| Formula | Symmetry | Case | Method | Remark | Result | measured |
|---|---|---|---|---|---|---|
| AgCuB₂S₄ | I4̄, No. 82 | - | HSE12 | - | calculated minimum direct band gap 3.399 eV | - |
| Al₂NiAgCo₄ | Cmmm, No. 65 | - | EAM (force field) | without LO-TO splitting | ω_max(Γ) 329 cm⁻¹ | - |
| BiSbAs₂ | R3m, No. 160 | - | rev-vdW-DF2 | - | cell volume per atom 28.2 Å³ per atom | - |
| SrCu2S2 | P-3m1 | - | DFT-r2SCAN | - | cell volume per atom 18.6 Å³ per atom | - |
| RhMo | Cmmm, No. 65 | using the NbRh cell parameters | SOGGA | - | mean density of states in a window of roughly ±0.2 eV centred on E_F 0.951 states/eV per atom; mean magnitude of the group velocity on the Fermi surface 3.260 10⁵ m/s | - |
| CoRu₃WSi₅ | P4mm, No. 99 | -1.2% (001) biaxial strain | DFT-HSE06 | - | cell volume per atom 12.0 Å³ per atom | - |
| Au2AlGaSe4 | I-4 | - | rSCAN | - | median of the energy distribution of optical transitions 3.688 eV | - |
| PdPt₄FeSb | P4/mmm, No. 123 | - | DFT (LDA) | doubtful: it includes the strain energy of another functional's geometry | E_form -0.20 eV atom⁻¹ | - |
| InKSe₂ | I4̄2d, No. 122 | - | vdW-DF3-opt1 | doubtful: it relaxed to a cell whose proportions differ from the given one's by over 8% | E_form -0.87 eV atom⁻¹ | - |
| CdAgSbS₄ | I4̄, No. 82 | - | PET-OMat-S+D3(BJ) (machine-learned potential) | without LO-TO splitting | ω_max(Γ) 360 cm⁻¹ | - |
| Cu₂USi₂ | P4/nmm, No. 129 | +2% (100) biaxial strain | DFT-PBEsol | - | calculated band-gap energy 0.00 eV | unstrained Cu2USi2 (I4/mmm): band gap = 0 eV (a metal, no gap) |
| GaAu₂S₃ | Cc, No. 9 | - | N12 | - | cell volume per atom 21.9 Å³ per atom | - |